DFT results

At the r2SCAN meta-GGA level, the Sb(Pd) defect in L12 Cu3Pd (Pm-3m, No. 221) (site fraction 1/8) shows a density of states within about 0.4 eV of the Fermi level of 0.283 states/eV per atom.
At the r2SCAN meta-GGA level, B2 AlPd shows a lattice constant a of 3.051 Å. As measured, it has a = 3.046 Å (CsCl type (B2), high-temperature form, X-ray diffraction).
According to r2SCAN+rVV10+SOC, Tl substituting for Sn (next to 1 Ge and 3 Sn) in Sn5Ge4Si3 (Cm) (1 in 15) (remark: doubtful: it includes the strain energy of another functional's geometry) has a substitution energy of 0.6 eV.
At the MS1 level, W substituting for Hf in Hf2Si (I4/mcm) (1 in 16) (remark: doubtful: it includes the strain energy of another functional's geometry) shows a substitution energy of 1.0 eV.
According to DFT (PBEsol), NbNi4Al5 (P4/mmm) has a volume of 13 Å³ per atom.
According to HSE06 hybrid DFT, the Mg(La) (q = 0) defect (site 2 of 4) in La9MgSn2 (P4/mmm, No. 123) (24-atom supercell) has a density of states within about 0.4 eV of the Fermi level of 1.013 states/eV per atom.
At the CAM-B3LYP level, double perovskite CoO6Sr2Te shows a calculated widest gap near the Fermi level of 6.320 eV, a calculated gap between filled and empty levels of 6.320 eV and a largest spin moment on one atom of 2.697 μB. Experimentally, it has an ordered moment of 2.25 μB (for Co, 4 K, neutron powder diffraction).
According to r2SCAN meta-GGA, the (010) Ag2CaMg5 surface (Immm, No. 71) (thickness t = 8.7 Å) has a work function of 3.3 eV.